Calculated properties

| Formula | Space group | System | Functional | Remark | Result | observed |
|---|---|---|---|---|---|---|
| SnS2 | I4/m | -1.5% uniaxial strain along [001] | PBEsol | - | mean electron mass 0.17 electron masses | - |
| WMoS<sub>2</sub>Se<sub>2</sub> | P-6m2, #187 | -1% biaxial strain in the (0001) plane | rev-vdW-DF2 | - | volume 19.2 Å³ per atom | - |
| Zr<sub>2</sub>VCN<sub>2</sub> | P-3m1, #164 | - | vdW-DF | doubtful: it includes the strain energy of another functional's geometry | energy of formation -1.36 eV per atom | - |
| ScTaO4 | Cmmm | - | r2SCAN | - | theoretical band gap 3.00 eV | - |
| MgCdAl<sub>4</sub>O<sub>8</sub> | F-43m, #216 | - | PBEsol | doubtful | hole mass (harmonic mean over directions) 1.070 m_e | - |
| Li2H6SeSO10 | P1 | - | rev-vdW-DF2 | doubtful | hole mass (harmonic mean over directions) 4.174 m_e | - |
| Co<sub>5</sub>Ga<sub>3</sub>GeSi | Cmcm, #63 | - | PBE | - | energy of formation -0.26 eV per atom | - |
| InNiZrF<sub>7</sub> | Cmcm, #63 | - | PBE+U | - | net moment 0.20 μB per atom | - |
| CsSnI3 | P4/mbm | - | PBE | - | volume 49.0 Å³ per atom | CsSnI3 (Pnma): volume 43.59 Å³/atom (300 K, diffraction) |
| SnSSe | P6<sub>3</sub>mc, #186 | +1.5% biaxial strain in the (0001) plane | PET-OMat-S+D3(BJ) (machine-learned potential) | without LO-TO splitting | top optical phonon 312 cm⁻¹ | - |
| Al<sub>2</sub>GeSiO<sub>7</sub> | Cm, #8 | - | r2SCAN | - | mean electron mass 0.46 electron masses | - |
| YAl<sub>2</sub>GaN<sub>4</sub> | Cmmm, #65 | +4.5% biaxial strain in the (010) plane | PBE | doubtful | hole mass (harmonic mean over directions) 0.714 m_e | - |